CuPO3 (C2/m) / DFT (r2SCAN) / mean atomic volume 13.8 Å³/atom
Ca2Co2RhIr2B4 (Fmmm) / DFT (r2SCAN) / mean atomic volume 12.8 Å³/atom
K4ZnF6 (R-3c) / DFT (r2SCAN) / mean atomic volume 16.4 Å³/atom
RbYFeBr6 (C2) / r2SCAN+U+rVV10 / mean atomic volume 35.2 Å³/atom
KCaMoCl6 (P-31c) / r2SCAN+U+rVV10 / mean atomic volume 28.8 Å³/atom
Mn2FeTa6O18 (C2/m) / r2SCAN+U / mean atomic volume 11.8 Å³/atom
YMg14Hf (Amm2) / DFT (r2SCAN) / mean atomic volume 23.3 Å³/atom
Rb2FeF5 (P4/mmm) / r2SCAN+U / mean atomic volume 19.1 Å³/atom; vs experiment: Rb2FeF5 (Pnma): volume 16.48 Å³/atom (diffraction)
Cs2KSbBr6 (P21/c) / r2SCAN+rVV10 / mean atomic volume 38.8 Å³/atom
Hf5AlPb2 (I4/mcm) / DFT (r2SCAN) / mean atomic volume 21.5 Å³/atom
Ho6WO12 (R-3) / DFT (r2SCAN) / mean atomic volume 13.2 Å³/atom; vs experiment: volume 13.48 Å³/atom (diffraction)
SrMg5Sn2 (Immm) / DFT (r2SCAN) / mean atomic volume 26.5 Å³/atom
VRhPd (I4mm) / DFT (r2SCAN) / mean atomic volume 14.0 Å³/atom
BaPd4Sn4 (I4/m) / DFT (r2SCAN) / mean atomic volume 24.1 Å³/atom
Ti2MnFePt2Ga2 (P-4m2) / DFT (r2SCAN) / mean atomic volume 14.4 Å³/atom
yttrium oxide (P21/m) / DFT (r2SCAN) / mean atomic volume 13.7 Å³/atom; vs experiment: Y2O3 (Ia-3): volume 14.89 Å³/atom (diffraction)
V2Rh3Pt4 (C2/m) / DFT (r2SCAN) / mean atomic volume 14.2 Å³/atom
Ac3BiSn4O14 (R-3m) / DFT (r2SCAN) / mean atomic volume 14.5 Å³/atom
LaPtAgSn2 (P4/nmm) / DFT (r2SCAN) / mean atomic volume 23.6 Å³/atom
Nd2Mn3Cu9As7 (P-6) / DFT (r2SCAN) / mean atomic volume 16.0 Å³/atom; vs experiment: volume 16.05 Å³/atom (173 K, diffraction)
La2GeP (Cmcm) / r2SCAN+rVV10 / mean atomic volume 27.5 Å³/atom
BaPdPtAs2 (I4/mmm) / DFT (r2SCAN) / mean atomic volume 21.1 Å³/atom
Ba6ZnN2 (C2/m) / r2SCAN+rVV10 / mean atomic volume 41.6 Å³/atom
Sc4Ir7Sn6 (Im-3m) / DFT (r2SCAN) / mean atomic volume 18.3 Å³/atom
K2AtCl (R-3m) / r2SCAN+rVV10 / mean atomic volume 37.6 Å³/atom
Li2PaPt2 (R-3m) / DFT (r2SCAN) / mean atomic volume 17.2 Å³/atom
Mg3Pd2Ag3 (P-62m) / DFT (r2SCAN) / mean atomic volume 17.1 Å³/atom
Na2PdO2 (Cmc21) / DFT (r2SCAN) / mean atomic volume 12.9 Å³/atom
La4PS3 (Pm-3m) / r2SCAN+rVV10 / mean atomic volume 25.8 Å³/atom
K2TlAgBr4 (Cmcm) / r2SCAN+rVV10 / mean atomic volume 33.3 Å³/atom
Ce2YN3 (Immm) / DFT (r2SCAN) / mean atomic volume 15.8 Å³/atom
RbPaSe2Cl (P21/m) / r2SCAN+rVV10 / mean atomic volume 34.1 Å³/atom